Simulation summary

Hf1 Pd1 in P4/nmm, #129 was studied in HSE06 hybrid DFT, where its calculated band gap equals 0.0 eV. Within HSE06 hybrid DFT, Al2NP in R3m (at 8 GPa) is found to have a calculated band gap of 0.3 eV. LuCuO3 in Pbcm was studied in HSE06 hybrid DFT, where its calculated band gap equals 2.3 eV. In4Ga2P5As in P3m1 (+4.5% uniaxial strain along [1-100], other dimensions held) was studied in r²SCANh, where its calculated band gap equals 0.7 eV. Within r²SCAN0, SnGe2C3Si2 in P1 is found to have a calculated band gap of 1.4 eV. Within HSE06 hybrid DFT, Cd2 Hg3 S5 in R3m, #160 is found to have a calculated band gap of 0.9 eV. Ga1 O4 V1 in C2/m, #12 was studied in r2SCAN meta-GGA, where its calculated band gap equals 2.5 eV. ZrIrSi in P21/m was studied in HSE06 hybrid DFT, where its calculated band gap equals 0.0 eV. Experiment gives ZrIrSi (Pnma) a band gap of 0 eV (a metal, no gap).